Calculated properties

| Formula | Space group | Functional | Remark | Calculated band gap [eV] | experimental value |
|---|---|---|---|---|---|
| HgP2 | #194 | HSE06 | - | 0.41 | - |
| Sr2P2S6 | #14 | r2SCANh | - | 4.25 | - |
| Gd5Y3O12 | #24 | HSE06 | - | 5.30 | - |
| SrZn2BeO4 | #121 | DD-r2SCANH with spin-orbit coupling | - | 4.70 | - |
| ScPO4 | #20 | HSE06 | - | 6.72 | ScPO4 (I41/amd): optical gap 7.0 eV (single crystal, excitonic) |
| CdZn3Te4 | #215 | HSE06 | - | 2.04 | - |
| MgZrGa2 | #123 | r2SCAN | - | 0.00 | - |
| NdTmTe3 | Pnma | HSE06 | 4f levels left out | 0.36 | - |
| monoclinic AgO | - | r2SCANh | - | 0.80 | band gap 1.1 eV (upper end of a quoted experimental range) |
| BaPbCl2F2 | P4mm | DD-r2SCANH with spin-orbit coupling | - | 5.95 | - |
| Ca2MoO5 | #5 | r2SCANh | - | 4.22 | - |
| RbSrNb2O6 | #123 | r2SCAN+rVV10 | - | 0.00 | - |